Calculated properties

## monoclinic Nb1 Si2 Ti1 (space group C2/m)
r2SCAN results
lattice parameter a: 5.723 Å
b: 7.536 Å
c: 2.893 Å
crystal density: 5.388 g cm⁻³
mean NN distance: 2.595 Å
lattice parameter β (conventional cell): 103.3 °

## monoclinic Ag2 K2 S4 Th1 (space group C2/m), +0.8% strain applied along the [100] axis
HSE06 results
lattice parameter a: 15.27 Å
b: 4.178 Å
c: 7.747 Å
crystal density: 4.714 g cm⁻³
mean NN distance: 2.755 Å
shortest bond length from Ag to its first coordination sphere: 2.551 Å

## orthorhombic cobalt monosilicide (CoSi) (space group Pnma), +1% strain applied along the [010] axis
r2SCAN results
lattice parameter a: 5.236 Å
b: 2.921 Å
c: 5.963 Å
crystal density: 6.336 g cm⁻³
mean NN distance: 2.265 Å
shortest bond length from Co to its first coordination sphere: 2.265 Å
observed: unstrained CoSi (cubic, P213): density = 6.6 g/cm³

## VSi (space group P213)
r2SCAN results
lattice parameter a: 4.711 Å
crystal density: 5.020 g cm⁻³
mean NN distance: 2.377 Å

## HgZn3SSe3 (space group Cm)
HSE06 results
lattice parameter a: 13.48 Å
b: 4.049 Å
c: 7.062 Å
crystal density: 5.823 g cm⁻³
mean NN distance: 2.439 Å
lattice parameter β (conventional cell): 100.0 °

## orthorhombic Ca2 Ni1 Pd1 (space group Immm)
r2SCAN results
remark: doubtful: the k-mesh, or the interpolation on it, may be too coarse
lattice parameter a: 4.879 Å
b: 4.883 Å
c: 6.924 Å

## monoclinic Mg1 S6 Sr5 (space group C2/m)
HSE06 results
lattice parameter a: 7.243 Å
b: 12.55 Å
c: 7.233 Å
crystal density: 3.507 g cm⁻³
mean NN distance: 2.866 Å
lattice parameter β (conventional cell): 109.5 °

## trigonal Mo4 Nb1 W1 (space group P3̄m1)
r2SCAN results
lattice parameter a: 4.492 Å
c: 5.499 Å
crystal density: 11.41 g cm⁻³
mean NN distance: 2.737 Å

## tetragonal beryllium hydride (BeH₂) (space group I4̄2d)
HSE06 results
lattice parameter a: 4.010 Å
c: 6.047 Å
crystal density: 0.753 g cm⁻³
mean NN distance: 1.425 Å
mean H–neighbor distance (2 nearest neighbors): 1.425 Å
observed: BeH2 (amorphous): density = 0.65 g/cm³ (298 K)

## Pb2AlTaO6 (space group Fm-3m), at 6 GPa
HSE06 results
lattice parameter a: 7.762 Å
crystal density: 10.20 g cm⁻³
mean NN distance: 2.081 Å
shortest bond length from Pb to its first coordination sphere: 2.744 Å
first-shell Pb bond distance (max.): 2.744 Å
volumetric strain: -2.888 %

## trigonal Ge1 S1 Se5 Sn2 (space group P3m1)
r2SCAN+rVV10 results
lattice parameter a: 3.726 Å
c: 18.43 Å
crystal density: 5.524 g cm⁻³
mean NN distance: 2.639 Å

## orthorhombic Mg1 O3 Zn2 (space group Pmm2)
r2SCAN results
lattice parameter a: 3.232 Å
b: 9.681 Å
c: 4.526 Å
crystal density: 4.763 g cm⁻³
mean NN distance: 1.967 Å

## orthorhombic Cs4 Li2 Na2 Se3 Te1 (space group Fmm2), at 6 GPa
HSE06 results
lattice parameter a: 9.258 Å
b: 9.280 Å
c: 15.26 Å
crystal density: 4.844 g cm⁻³
mean NN distance: 2.953 Å
shortest bond length from Se to its first coordination sphere: 2.687 Å

## 2H-Si₀.₅Ge₀.₅, at 6 GPa
r2SCAN results
lattice parameter a: 3.823 Å
c: 6.323 Å
crystal density: 4.180 g cm⁻³
mean NN distance: 2.347 Å
shortest bond length from Si to its first coordination sphere: 2.347 Å
first-shell Si bond distance (max.): 2.362 Å

## rhombohedral Ga3 Li2 Ru1 (space group R3̄m)
r2SCAN results
lattice parameter a: 5.338 Å
c: 11.71 Å
crystal density: 5.586 g cm⁻³
mean NN distance: 2.601 Å
mean Li–neighbor distance (16 nearest neighbors): 3.058 Å

## CaPd2Zn2 (space group Fmmm)
PBEsol results
remark: doubtful: the k-mesh, or the interpolation on it, may be too coarse
lattice parameter a: 5.669 Å
b: 5.674 Å

## rhombohedral As2 B5 P2 Sb1 (space group R3m)
r2SCAN results
lattice parameter a: 3.384 Å
c: 41.50 Å
crystal density: 4.690 g cm⁻³
mean NN distance: 2.021 Å

## hexagonal tungsten carbide
r2SCAN results
lattice parameter a: 2.912 Å
c: 2.836 Å
crystal density: 15.62 g cm⁻³
mean NN distance: 2.199 Å
shortest bond length from C to its first coordination sphere: 2.199 Å
first-shell C bond distance (max.): 2.199 Å
observed: a = 2.906, c = 2.838 Å (hexagonal, X-ray diffraction), density = 15.8 g/cm³ (297 K, approximate)

## CdS (space group Pmmn)
r2SCAN results
lattice parameter a: 4.187 Å
b: 12.89 Å
c: 6.161 Å
crystal density: 4.329 g cm⁻³
mean NN distance: 2.527 Å
observed: CdS (wurtzite, zincblende): density = 4.82 g/cm³ (300 K)

## monoclinic Pb4 S1 Se2 Te1 (space group P2/m)
r2SCAN results
lattice parameter a: 7.622 Å
b: 4.402 Å
c: 7.624 Å
crystal density: 7.896 g cm⁻³
mean NN distance: 3.079 Å
lattice parameter β (conventional cell): 109.5 °

## rhombohedral Al4 As2 P1 Sb1 (space group R3m), at 3 GPa
r2SCAN results
lattice parameter a: 4.011 Å
c: 39.45 Å
crystal density: 3.720 g cm⁻³
mean NN distance: 2.421 Å
shortest bond length from As to its first coordination sphere: 2.423 Å
first-shell As bond distance (max.): 2.447 Å

## tetragonal Ag1 Cu1 In2 Te4 (space group I4̄2m), (001) in-plane biaxial strain of -1%
r2SCAN results
lattice parameter a: 6.307 Å
c: 12.82 Å
crystal density: 5.936 g cm⁻³
mean NN distance: 2.662 Å
shortest bond length from Cu to its first coordination sphere: 2.574 Å
first-shell Cu bond distance (max.): 2.574 Å

## monoclinic Pb2 Se6 Te1 (space group C2/m)
PBEsol results
lattice parameter a: 13.63 Å
b: 4.013 Å
c: 8.843 Å
crystal density: 6.973 g cm⁻³
mean NN distance: 2.707 Å
lattice parameter β (conventional cell): 90.28 °

## hexagonal ordered Si₀.₅Sn₀.₅ (space group P6̄m2), (0001) in-plane biaxial strain of -0.8%
HSE06 results
lattice parameter a: 4.193 Å
c: 6.996 Å
crystal density: 4.577 g cm⁻³
mean NN distance: 2.474 Å
shortest bond length from Si to its first coordination sphere: 2.365 Å
first-shell Si bond distance (max.): 2.583 Å

## rhombohedral Cd8 S6 Se1 Te1 (space group R3m)
r2SCAN results
lattice parameter a: 4.236 Å
c: 83.15 Å
crystal density: 5.006 g cm⁻³
mean NN distance: 2.573 Å
shortest bond length from Se to its first coordination sphere: 2.629 Å
first-shell Se bond distance (max.): 2.632 Å

## Zn5S2SeTe2 (space group Cm), -1% biaxial strain in the (001) plane
HSE06 results
lattice parameter a: 13.41 Å
b: 4.043 Å
c: 9.991 Å
crystal density: 5.084 g cm⁻³
mean NN distance: 2.418 Å
shortest bond length from Zn to its first coordination sphere: 2.333 Å

## In2PAs (space group R3m)
r2SCAN results
lattice parameter a: 4.247 Å
c: 41.63 Å
crystal density: 5.140 g cm⁻³
mean NN distance: 2.586 Å
shortest bond length from In to its first coordination sphere: 2.560 Å
first-shell In bond distance (max.): 2.642 Å

## triclinic Br3 Cl1 S4 Zr2 (space group P1)
r2SCAN+D3(BJ) results
lattice parameter a: 6.665 Å
b: 6.839 Å
c: 7.135 Å
crystal density: 3.776 g cm⁻³
mean NN distance: 2.409 Å
mean Zr–neighbor distance (8 nearest neighbors): 2.666 Å

## tetragonal tantalum phosphide (TaP) (space group I4₁md), (001) in-plane biaxial strain of -1.6%
r2SCAN results
lattice parameter a: 3.269 Å
c: 11.58 Å
crystal density: 11.38 g cm⁻³
mean NN distance: 2.511 Å
shortest bond length from P to its first coordination sphere: 2.511 Å
first-shell P bond distance (max.): 2.518 Å
observed: unstrained TaP (body-centred tetragonal, non-centrosymmetric, I41md): a = 3.32, c = 11.34 Å (single crystal, 300 K, x-ray diffraction); unstrained TaP (tetragonal, I41md): density = 11.15 g/cm³

## monoclinic S1 Sn1 Te1 (space group C2/m)
r2SCAN+rVV10 results
lattice parameter a: 13.34 Å
b: 3.868 Å
c: 6.717 Å
crystal density: 5.360 g cm⁻³
mean NN distance: 2.710 Å
lattice parameter β (conventional cell): 95.39 °

## orthorhombic Ca2 F1 P1 (space group Pmmn)
HSE06 results
lattice parameter a: 3.888 Å
b: 4.278 Å
c: 10.27 Å
crystal density: 2.530 g cm⁻³
mean NN distance: 2.617 Å
shortest bond length from F to its first coordination sphere: 2.319 Å

## tetragonal Ni2 P2 Zr1 (space group I4/mmm)
r2SCAN results
lattice parameter a: 3.692 Å
c: 9.457 Å
crystal density: 6.968 g cm⁻³
mean NN distance: 2.349 Å